Simulation summary

harmonic phonons (r2SCAN+U+rVV10, with PBEsol+U's Born charges) gives Mn5O8 (space group C2/m, #12) a lowest optical phonon at Γ (negative if imaginary) by r2SCAN+U of 178 cm⁻¹, a highest phonon at Γ without the LO shift by r2SCAN+U of 700 cm⁻¹, a lowest phonon among the waves that double the cell (negative if imaginary) by r2SCAN+U of 63 cm⁻¹, a most imaginary phonon (negative, or 0 if there is none) by r2SCAN+U of 0 cm⁻¹, a top of the phonon spectrum by r2SCAN+U of 721 cm⁻¹ and a mean phonon frequency by r2SCAN+U of 403 cm⁻¹.

HSE06 hybrid DFT predicts that Ga2SiS (space group I-42d) has a calculated least direct gap of 2.26 eV and a calculated band gap with spin-orbit coupling of 2.10 eV.

r2SCAN meta-GGA predicts that the (210) surface of TaMnP (space group Pnma) has a surface energy of 1.83 J/m².

r2SCAN meta-GGA predicts that ThMgC (space group P4/nmm, #129) has a bulk modulus of 82 GPa.

PBEsol+DMFT at 600 K with a fixed double counting predicts that hexagonal Laves phase MgCo2 has a magnetic ions' share of the states at the poorer edge of the gap by DMFT, taken as 0 if there is no gap or a wide band sets it of 0.00 %.

r2SCAN meta-GGA predicts that Ir6Sn5B2 (space group P-62m, #189) has a volume of 16.5 Å³ per atom. Measurements on it find a volume of 16.18 Å³/atom (diffraction).

r2SCAN meta-GGA gives CdGaPS (space group R3m) a magnetic moment of 0.00 μB per atom.

r2SCAN meta-GGA predicts that the (10-11) facet of Mn3Ge2 (space group R-3m, #166) has a surface energy of 1.26 J/m².